Simulation summary

* Lu [#166]: r²SCAN volume 29 Å³/atom; vs measured: Lu (P63/mmc): volume = 29.69 Å³/atom (diffraction)
* La2Pd6In [#164]: r²SCAN volume 20 Å³/atom
* DyBe13 [#226]: r²SCAN volume 9 Å³/atom
* β-Zr [#229]: r²SCAN volume 23 Å³/atom; vs measured: volume = 23.72 Å³/atom (diffraction)
* Cs3W2Cl9 [#194]: r2SCAN+U+rVV10 volume 29 Å³/atom; vs measured: volume = 28.83 Å³/atom (diffraction)
* ZrTiCu2Si4 [#99]: r²SCAN volume 15 Å³/atom
* Ba2Au4In3Bi [#115]: r²SCAN volume 27 Å³/atom
* CaZn2GaSi [#119]: r²SCAN volume 18 Å³/atom
* AgSbAsO6 [#15]: r²SCAN volume 12 Å³/atom
* NaBaInSe3 [#63]: r2SCAN+rVV10 volume 28 Å³/atom
* ZnCo2Te4 [#227]: r²SCAN volume 23 Å³/atom
* LiTl3Mn2Cl8 [P-3m1]: r2SCAN+U+rVV10 volume 27 Å³/atom